Calculated properties

compound; space group; system; theory; volume per atom [Å3/atom]; measured
trigonal ordered WS1.5Te0.5; P3m1, #156; -; rev-vdW-DF2; 19.6; -
zinc-blende Si0.5Ge0.5; -; under biaxial strain of +1.5% in the (001) plane; GFN1-xTB (tight binding); 23.5; -
ScCu2; I4/mmm; -; PBEsol; 14.6; -
trigonal Si2CGe; P3m1, #156; -; PBEsol; 15.3; -
hexagonal ScAl2Sb3; P-6m2, #187; -; MACE-MPA-0 (machine-learned potential); 24.2; -
tetragonal SrMgF4; P4/nmm, #129; -; PET-MAD-S 1.6 (machine-learned potential); 13.0; SrMgF4 (P21): volume = 13.31 Å³/atom (298 K, diffraction)
PbGe; P63mc; at 4.5 GPa; PBEsol; 29.7; -
tetragonal Na2Au2SeTe; P4mm, #99; -; LDA; 21.8; -
2H-WSe2; -; -; r2SCAN+rVV10; 20.8; volume = 20.26 Å³/atom (diffraction)
monoclinic IrNi3Ge2Si2; Pm, #6; under biaxial strain of +4.5% in the (100) plane; PBE; 14.4; -
rhombohedral PbOsAs2; R3m, #160; at p = 4 GPa; PBE; 25.7; -
orthorhombic BaSrTa2O6; Amm2, #38; at p = 16 GPa; PET-OMat-S (machine-learned potential); 12.5; -
rhombohedral ordered ZnS0.6Se0.4; R3m, #160; -; PET-OMat-S (machine-learned potential); 21.5; -
orthorhombic TaRe; Cmmm, #65; uniaxial [010] strain of -0.5%; PET-OMat-S (machine-learned potential); 16.4; -
tetragonal Cu2TlSe2; I4/mmm, #139; uniaxial [100] strain of +3%; PBE; 22.2; -
CoGe3; P42/mnm; -; PET-OMat-S (machine-learned potential); 17.3; -